How well do first-principles methods describe C18H18Cl2N2O2 (P-1)?

### Volume
| source | value | notes |
|---|---|---|
| rVV10 | 9.728 Å³/atom | calculated |
| r2SCAN+rVV10 | 9.56 Å³/atom | calculated |
| PET-OMat-S+D3(BJ) (machine-learned potential) | 9.93 Å³/atom | calculated |
| r2SCAN+D3(BJ) | 9.675 Å³/atom | calculated |
| expt. | 10.47 Å³/atom | 295 K, diffraction |